DFT results

At the DFT (PBEsol) level, monoclinic Br5ClIn6 (space group No. 12) (remark: doubtful) shows a conduction-band effective mass of 0.13 m_e.

At the MACE-MPA-0 (machine-learned potential) level, Ba2MnSnO6 (space group P-3m1) shows a C11 of 121.6 GPa, a C12 of 40.64 GPa, a C13 of 17.58 GPa, a C33 of 195.9 GPa and a C44 of -0.55 GPa.

According to DFT (PBE), orthorhombic Si8Ta3Zr5 (space group No. 25) has an average volume per atom of 17.5 Å3/atom.

According to PBE+D3(BJ), hexagonal MoS4Ta (space group No. 187) ((0001) biaxial strain, ε = -2.4%) has an average volume per atom of 17.3 Å3/atom.

According to DFT (LDA), trigonal ordered Ta0.5Nb0.5N (space group No. 156) (at 20 GPa) has a density of electronic states g(E) within roughly 0.4 eV on either side of the Fermi level of 0.298 states/eV per atom.

At the DFT (PBEsol) level, monoclinic BrCs2IO6 (space group No. 8) ((001) biaxial strain, ε = -3%) (remark: without LO-TO splitting) shows a highest Γ-point phonon frequency of 784 cm^-1.

At the SCAN level, orthorhombic Hf2KO6Sc (space group No. 38) (at 5 GPa) shows a computed bandgap of 3.95 eV.

At the HSE06@PBE level, MgZnSe2 (space group P3m1) (+0.8% biaxial strain in the (0001) plane) shows a computed bandgap of 2.60 eV.

According to PET-OMAD-S+D3(BJ) (machine-learned potential), monoclinic Ba2LaNbO6 (space group No. 12) ((100) biaxial strain, ε = -2%) has a strain energy per atom of 9.559 meV atom⁻¹ and a mean in-plane stress (negative in compression) of -4.947 GPa.

At the DFT (PBEsol) level, tetragonal O9Pb3Ti2Zr (space group No. 99) shows a lattice parameter a of 3.947 angstrom, a c-axis length of 12.65 angstrom, a mass density of 8.026 g cm⁻³ and a mean nearest-neighbour distance of 2.039 angstrom.

At the DFT (PBEsol) level, rhombohedral ordered Ga0.6Al0.4As (space group No. 160) shows a conduction-band effective mass of 0.05 m_e.

At the TPSS level, rhombohedral ordered PbS0.5Se0.5 (space group No. 166) shows a computed bandgap of 0.45 eV. Experiment gives PbS0.5Se0.5 (alloy, Fm-3m) a band gap of 0.33 eV (300 K).